First-principles data

Formula	Symmetry	Case	Method	Remark	Work function Φ [eV]	experiment
Sr2CaAu	Pnma	(010) surface, 15.5 Å film	v2-sregTM	-	2.65	-
SrCaGe	P-62m	(10-10) surface, 6.9 Å film	HSE06	doubtful	2.57	-
Cu3Ir	P63/mmc	(10-10) surface plane, film thickness 4.5 Å	r2SCAN	-	4.96	-
CaMgCu	Pbcm	(100) surface, 5.7 Å film	r2SCAN	-	2.86	-
RuSb2Y6	P-62m	(10-10) surface plane, film thickness 21.1 Å	r2SCAN	-	3.00	-
InPdSr	Pnma	(001) surface plane, film thickness 8.5 Å	vdW-DF-cx	-	1.84	-
B1 indium monoselenide	-	(001) surface plane, film thickness 11.6 Å	HSE12s	doubtful	4.27	InSe (R3m): work function = 4.5 eV ((001) face, XPS secondary-electron cutoff)
GaPd2Y2	P4/mbm	(100) surface plane, film thickness 11.2 Å	PBEsol	-	3.20	-